| formula | space group | case | experiment | theory | remark | result |
|---|---|---|---|---|---|---|
| Ga₂AlAs₃ | Cc | - | - | r²SCAN | - | average electron effective mass 0.17 mₑ |
| AuCl | I4₁/amd | - | formation enthalpy = -34.7 kJ/mol (298.15 K) | LDA | - | enthalpy of formation -0.2 eV/atom |
| NbSSe | P6̄m2 | substitutional tantalum impurity at the niobium site (next to 6 S), 1-in-8 replacement | - | PET-OMAD-S (machine-learned potential) | doubtful: it includes the strain energy of another functional's geometry | substitution energy 0.0 eV |
| WMoO6 | Amm2 | sheet, 1 layer | - | rev-vdW-DF2 | doubtful: the gap is so narrow that the bands may be crossed or inverted | computed E_g (direct) 0.876 eV |
| TaMoS₃Te | P3m1 | neutral molybdenum vacancy defect, vs. pure elements, 24 atoms/cell | - | SevenNet-0 (machine-learned potential) | doubtful: it includes the strain energy of another functional's geometry | formation enthalpy 5.2 eV |
| α-quartz SiO₂ (0001) surface | P3₂21 | 12.7 Å slab | bulk SiO2 (P42/mnm): optical gap = 8.75 eV (single crystal, 290 K, optical absorption threshold) | PBE+D3(BJ) | - | computed E_g (direct) 4.055 eV |
| Cu₂WS₂Se₂ | P2 | sheet, 1-layer-thick film | - | LDA | - | IP 5.6 eV |
| ThGe₂ (001) surface | Cmcm | 9.9 Å slab | - | r²SCAN | - | E_vac − E_F 3.6 eV |
| MoSiC₂ | P6₃mc | - | - | r²SCAN | doubtful: the average over energy may be far from the value at the Fermi level itself, and can even change the other way | density of electronic states g(E) within roughly 0.4 eV on either side of the Fermi level 0.473 states/eV per atom |
| Co₂HfSi₂ (100) surface | I4/mmm | 5.5 Å slab | - | SCAN | - | density of electronic states g(E) within roughly 0.2 eV on either side of the Fermi level 0.901 states/eV per atom |
| ordered Cd₀.₇₅Zn₀.₂₅S₀.₅Se₀.₅ | P3m1 | - | - | HSE06@PBE | - | computed largest energy gap near the Fermi level 1.525 eV; computed gap between the highest occupied and lowest unoccupied levels 1.525 eV |
| Li₂ZrWO₆ | R3 | neutral lithium antisite on the tungsten site, 40-atom simulation cell | - | PBEsol | - | average nearest-neighbor outward relaxation at the defect site 0.171 Å; largest atomic shift in the host crystal 0.322 Å |